Measurements on Ba2Ge2O8Ti (Cmm2) find a volume of 15.61 Å³/atom (diffraction). We ran LDA on Ba$_{2}$Ge$_{2}$O$_{8}$Ti (Cmm2) and found that its volume is 15.1 Å^3/atom.

Experimentally, B6La (Pm-3m) has a bulk modulus of 163.2 GPa (single crystal, 300 K, derived from measured elastic constants, sound velocity). When B$_{6}$La (Pm$\bar{3}$m) is calculated with rVV10, the bulk modulus is 174 GPa.

In experiments on F2Fe (P42/mnm), the formation enthalpy is -711.3 kJ/mol (298 K). When rutile F$_{2}$Fe is calculated with r2SCAN+rVV10, the formation energy from the elements is -2.38 eV/atom.

We ran OFR2 on MgBr2 (P-3m1) and found that its volume is 26.4 Å^3/atom.

When vacancy-ordered double perovskite Br$_{6}$Rb$_{2}$Sn is calculated with r²SCAN, the formation energy from the elements is -1.40 eV/atom.

Experimentally, SrC2 (I4/mmm) has a volume of 19.09 Å³/atom (diffraction). We ran BLYP on tetragonal SrC2 (I4/mmm) and found that its volume is 20.1 Å^3/atom.

We ran vdW-DF3-opt2 on Cr (Im$\bar{3}$m) (remark: in its own antiferromagnetic order) and found that its magnetic moment per atom is 0.00 Bohr magnetons per atom.

When Cl$_{4}$Cs$_{2}$Hg (Pnma) is calculated with r2SCAN+rVV10, the formation energy from the elements is -1.73 eV/atom.

When K2S (Fm-3m) is measured, a = 7.406 Å (cubic). When K$_{2}$S (Fm$\bar{3}$m) is calculated with PBEsol, the lattice constant a is 7.336 Å.

Experiment gives CV2 (Pbcn) a = 4.567, b = 5.744, c = 5.026 Å (diffraction, on the paper's own axes). When CV$_{2}$ (Pbcn) is calculated with revTPSS, the lattice constant a is 4.518 Å, the unit-cell parameter b is 5.708 Å and the lattice parameter c is 4.992 Å.

When L12 LaPd$_{3}$ is calculated with vdW-DF-cx, the formation energy from the elements is -0.81 eV/atom.

In experiments on S4Sc2Zn (Fd-3m), a = 10.491 Å (powder XRD). When spinel S$_{4}$Sc$_{2}$Zn is calculated with rev-vdW-DF2, the lattice constant a is 10.472 Å.

We ran HSE06, corrected for spin-orbit coupling on half-Heusler HfPtSn and found that its calculated energy band gap is 1.13 eV.

We ran PBE+U on I$_{5}$LaO$_{16}$V (P2$_{1}$/c) and found that its lattice constant a is 7.632 Å, its unit-cell parameter b is 18.411 Å, its lattice parameter c is 12.831 Å and its ∠(a, c) is 124.17 °.

We ran PBEsol with its own U and V on ferberite (FeO$_{4}$W) (P2/c) (on the r2SCAN+U structure) and found that its calculated energy band gap is 3.58 eV.

When Ba$_{3}$Se$_{7}$Th (Imm2) is calculated with HSE06, the volume is 31.9 Å^3/atom.

As measured, FeS4Sb2 (Pnma) has a formation enthalpy of -256.2 kJ/mol (298.15 K, critical compilation of equilibrium and calorimetric data). We ran r2SCAN+rVV10 on berthierite (FeS$_{4}$Sb$_{2}$) and found that its formation energy from the elements is -0.36 eV/atom.

Experimentally, AsIn (F-43m) has a static permittivity of 14.6 (zincblende, 298 K). When AsIn is calculated with HSE06+D3, the static dielectric constant ε$_{0}$ is 13.8.

When B$_{6}$Ba$_{2}$H$_{4}$O$_{13}$ (P2$_{1}$) (on the r2SCAN structure) is calculated with evGW0, the calculated minimum direct band gap is 9.04 eV.

We ran PBE+D3 on rocksalt AsYb and found that its magnetic moment per atom is 0.00 Bohr magnetons per atom.

Measurements on CdIn2S4 (Fd-3m) find a smallest direct gap of 2.62 eV (300 K, absorption). We ran HSEsol on CdIn$_{2}$S$_{4}$ (Fd$\bar{3}$m) and found that its calculated minimum direct band gap is 2.43 eV.

When O$_{3}$Pb$_{2}$ (P2$_{1}$/c) (on the r2SCAN structure) is calculated with QSGW, the calculated minimum direct band gap is 2.87 eV.

We ran r2SCANh on AlRe$_{2}$ (I4/mmm) and found that its volume is 14.1 Å^3/atom.

As measured, BCMo2 (Cmcm) has a Young's modulus of 460 GPa (orthorhombic). When BCMo$_{2}$ (Cmcm) is calculated with BEEF-vdW, the polycrystalline shear modulus G is 186 GPa, the Young's modulus (isotropic average) is 466 GPa, the Poisson's ratio (polycrystalline average) is 0.252, the stiffness matrix element C11 is 520 GPa, the stiffness matrix element C12 is 201 GPa and the stiffness matrix element C13 is 211 GPa.